{"compound": "MoW2Si6", "space_group": "C222", "system": "+1.2% biaxial strain in the (100) plane", "method": "PBEsol", "lattice constant a [Å]": 4.547, "lattice constant b [Å]": 8.025, "lattice constant c [Å]": 6.669, "density [g/cm³]": 8.627, "mean distance to the nearest neighbour [Å]": 2.577, "shortest distance from Si to its first shell of neighbours [Å]": 2.570}
{"compound": "TaTiHfN3", "space_group": "P-3m1", "system": "+0.75% biaxial strain in the (0001) plane", "method": "LDA", "remark": "doubtful", "energy relative to the unstrained cell [meV/atom]": 1.828}
{"compound": "Al3CoIr2", "space_group": "C2/m", "system": "+2.4% uniaxial strain along [010]", "method": "PBE", "remark": "doubtful", "density of states within about 0.4 eV of the Fermi level [states/eV per atom]": 0.332, "spin polarisation near the Fermi level [%]": 19.13}
{"compound": "Bi2Ti2Cr2O11", "space_group": "C2/m", "method": "PBE+U", "net moment [μB per atom]": 0.2}
{"compound": "PbSiO3 (lead(II) metasilicate)", "space_group": "Cmcm", "method": "r²SCAN+rVV10", "bulk modulus [GPa]": 139, "expt.": "PbSiO3 (P2/c): bulk modulus = 52 GPa (synchrotron X-ray diffraction in a diamond anvil cell with helium)"}
{"compound": "CsCl-type caesium hydride", "system": "+2.25% shear strain between [110] and [001]", "method": "r2SCAN", "hole mass (harmonic mean over directions) [m_e]": 0.533}
{"compound": "Cs2SeBrF6", "space_group": "Fm-3m", "method": "LDA", "calculated band gap [eV]": 0.0}
{"compound": "TiSnNbS6", "space_group": "Cm", "method": "PBE+D3(BJ)", "density [g/cm³]": 4.205, "mean distance to the nearest neighbour [Å]": 2.451, "lattice constant a [Å]": 18.47, "lattice constant b [Å]": 3.452, "lattice constant c [Å]": 5.598, "β of the conventional cell [°]": 90.32}
{"compound": "Li2SbVO6", "space_group": "R-3", "method": "PET-MAD-S 1.6 (machine-learned potential)", "bulk modulus [GPa]": 163}
{"compound": "BiCuF4", "space_group": "Cmmm", "system": "at 8 GPa", "method": "PBEsol", "calculated band gap [eV]": 0.0}
{"compound": "B2 PdMn", "space_group": "Pm-3m", "system": "+1.5% biaxial strain in the (001) plane", "method": "SCAN", "remark": "doubtful: the cells may differ in a second way, such as a distortion that only some of them made, so their differences needn't come from the stated change", "largest spin moment on one atom [μB]": 4.104, "expt.": "unstrained PdMn (P4/mmm): ordered moment = 4.4 μB (for Mn, neutron diffraction)"}
{"compound": "ordered TaW0.5Mo0.5Si4", "space_group": "Cmm2", "method": "LDA", "remark": "doubtful: it includes the strain energy of another functional's geometry", "energy of formation [eV per atom]": -0.5}
{"compound": "FeSb2 (iron diantimonide)", "space_group": "I4/mcm", "method": "PBE", "density of states within about 0.2 eV of the Fermi level [states/eV per atom]": 0.814, "largest spin moment on one atom [μB]": 1.732}
{"compound": "ordered InSe0.5S0.5", "space_group": "R3m", "system": "at 6 GPa", "method": "optB88-vdW", "volume [Å³ per atom]": 26}
{"compound": "SiO2", "space_group": "Ima2", "method": "r2SCAN", "mean electron mass [electron masses]": 0.61, "expt.": "SiO2 (amorphous): electron mass = 0.5 m_e (film, tunnelling effective mass, thermally grown thin oxide, Fowler-Nordheim tunnelling)"}
{"compound": "Ni2HgSi", "space_group": "P4/mmm", "system": "at 16 GPa", "method": "PET-OMat-S (machine-learned potential)", "remark": "without LO-TO splitting", "top optical phonon [cm⁻¹]": 362}
{"compound": "Sr2ZrSnO6", "space_group": "I4/m", "system": "-0.75% biaxial strain in the (100) plane", "method": "MACE-MPA-0 (machine-learned potential)", "volume [Å³ per atom]": 14}
{"compound": "SnSc2MgO6", "space_group": "Imm2", "method": "r2SCAN", "hole mass (harmonic mean over directions) [m_e]": 1.294}
{"compound": "vacancy-ordered double perovskite cesium hexachlorotellurate(IV)", "system": "+2% biaxial strain in the (001) plane", "method": "PBEsol", "remark": "without LO-TO splitting", "top optical phonon [cm⁻¹]": 277, "expt.": "unstrained Cs2TeCl6 (Fm-3m): highest zone-centre phonon = 289 cm⁻¹ (single crystal, Raman)"}
{"compound": "PbGeTi2O6", "space_group": "I4mm", "method": "HSE03", "calculated band gap [eV]": 2.8}
{"compound": "ordered W0.5Mo2.5CrN4", "space_group": "Cm", "method": "RPBE", "density of states within about 0.4 eV of the Fermi level [states/eV per atom]": 0.458}
{"compound": "CuSn3O4", "space_group": "P4mm", "method": "LDA", "density of states within about 0.2 eV of the Fermi level [states/eV per atom]": 0.224}
{"compound": "TiHf2GeO8", "space_group": "Cm", "system": "+0.5% biaxial strain in the (001) plane", "method": "r2SCAN", "calculated band gap [eV]": 3.4}
{"compound": "MgCoBO4", "space_group": "Ccc2", "method": "PBE+U", "calculated gap between filled and empty bands at the mesh's k-points, which can be wider than the band gap (0 if under 0.1 eV) [eV]": 1.30}